Simulation summary

| formula | symmetry | method | E<sub>f</sub> [eV/atom] | experiment |
|---|---|---|---|---|
| Ag<sub>2</sub>SrGeS<sub>4</sub> | I-42m | r²SCAN | -0.88 | - |
| antiperovskite InNi<sub>3</sub>N | - | r²SCAN | -0.14 | - |
| LiBC4N4 | P-43m | r2SCAN+rVV10 | -0.02 | - |
| Sr2Cu2ZrSe5 | C2/m | r2SCAN+rVV10 | -1.49 | - |
| AuSb | Fm-3m | r2SCAN+rVV10 | -0.01 | - |
| SrMnO3 | Pm-3m | r2SCAN+U | -2.51 | - |
| palladium(II) oxychloride | I4<sub>1</sub>/amd | HSE | -0.62 | - |
| La<sub>5</sub>AsS<sub>4</sub> | I4/mmm | r²SCAN | -2.32 | - |
| Ag2SiO3 | Cmc21 | r²SCAN | -1.54 | - |
| InAs<sub>2</sub>Te<sub>4</sub> | R-3m | r2SCAN+rVV10 | -0.08 | - |
| SnAgTb | P6<sub>3</sub>mc | r²SCAN | -0.68 | - |
| SrCuV2O7 | Pnma | r2SCAN+U | -2.36 | - |
| GaMnYO<sub>5</sub> | Pbam | r²SCAN | -2.71 | - |
| Nb<sub>2</sub>Te<sub>2</sub>Se | C2/m | r2SCAN+rVV10 | -0.71 | - |
| silicon disulfide | Fdd2 | HSE06+D3 | -0.73 | SiS2 (Ibam): formation enthalpy -250 kJ/mol (298 K, thermochemical tables) |
| icosahedral boron arsenide (B<sub>6</sub>As) | - | r2SCAN+rVV10 | -0.21 | - |
| CdI2-type ytterbium(II) iodide | P-3m1 | r²SCAN | -1.76 | - |
| BaP<sub>3</sub> | C2/m | r²SCAN | -0.80 | - |
| Co<sub>3</sub>Sc<sub>2</sub>Si<sub>5</sub> | C2/c | r²SCAN | -0.68 | - |
| MgPd7Au4 | P4/mmm | r²SCAN | -0.21 | - |
| Al<sub>3</sub>NiZr<sub>2</sub> | R-3m | r²SCAN | -0.64 | - |
| ThRbF<sub>5</sub> | C2/c | r²SCAN | -4.09 | - |
| Sr2SiSe2S2 | Ama2 | r2SCAN+rVV10 | -1.73 | - |
| Bi2W2O9 | Pbcn | r2SCANh | -1.95 | - |
| Ge2TeSe | R-3m | r2SCAN+rVV10 | -0.08 | - |
| CoSbTe | P2/m | r2SCAN+rVV10 | -0.15 | - |
| TcRh | P-6m2 | r²SCAN | -0.13 | - |
| Bi2OF4 | C2/c | r²SCAN | -2.35 | - |
| Ta4MoC4 | I4/m | r2SCAN+rVV10 | -0.64 | - |
| Sc<sub>4</sub>GeTe<sub>3</sub> | Pm-3m | r²SCAN | -1.19 | - |
| LiHfON | P4/mmm | r²SCAN | -2.36 | - |
| Ti2NbPd | Fm-3m | r2SCAN+rVV10 | -0.25 | - |